With HSE06, we obtain for Y2SiSe [I4_1/amd, no. 141] a calculated band gap of 0.0 eV. Calculations on the (111) face of Cs2MoI6 [Fm-3m, no. 225] with r2SCAN+rVV10 yield a surface energy γ of 0.2 J/m^2. With r2SCAN, we obtain for Fe3Al3Sn2 [P-1, no. 2] a site magnetic moment (max.) of 2.22 μB, a μ_0M_s of 0.00 T, an abs(P(EF)) of 0.00 % and an energy advantage of parallel spin alignment over the best alternative arrangement of -41 meV per magnetic atom. With r2SCAN, we obtain for TcIr [P-6m2] a formation energy of -0.2 eV per atom. With HSE06, we obtain for YGa3N4 [Cm, no. 8] a calculated band gap of 2.5 eV. With the RPA on formation and cohesion (on r2SCAN's orbitals), we obtain for MgIn8 [I4/mmm] (remark: from fcc In) an E_f (RPA) of -0.01 eV per atom. Calculations on the (100) face of AlZrTaO6 [P4_2nm, no. 102] with r2SCAN yield a surface energy γ of 1.3 J/m^2. Calculations on CdMnTe2 [R3m, no. 160] with r2SCAN+rVV10 yield a D_calc of 5.36 g/cc, an energy relative to competing phases of 20 meV per atom and an E_coh per atom of 2.97 eV per atom. With r2SCAN, we obtain for the (10-12) surface of KSnSb [P63mc] (remark: may be polar) a surface energy γ of 0.5 J/m^2. With r2SCAN, we obtain for LiH2AsO4 (lithium dihydrogen arsenate) [Pna2_1, no. 33] a magnetic moment of 0.0 Bohr magnetons per atom. Calculations on K3FeO3 [C2/m] with r2SCAN+U, by a search for non-collinear orders yield a total magnetization from a noncollinear calculation of 0.00 μB per formula unit. Calculations on AgMnF6 [P-1, no. 2] with r2SCAN+U yield a D_calc of 4.53 g/cc and an energy relative to competing phases of -54 meV per atom. Calculations on Ba2ZnSi2O7 [C2/c] with r2SCAN yield a volume per atom of 15 Å³ per atom. When it is measured, the volume is 14.81 Å³/atom (293 K, diffraction). Calculations on P4S10 (phosphorus pentasulfide) [P-1, no. 2] with r2SCAN+D4 yield a formation energy of -0.2 eV per atom. In experiments on it, the formation enthalpy is -308.9 kJ/mol (298 K). With r2SCAN+rVV10, we obtain for Bi2Ga4O9 [Pbam] a G of 58 GPa and a Young modulus of 148 GPa. With r2SCAN, we obtain for PtSnTe [P2_13, no. 198] a bulk modulus B of 107 GPa.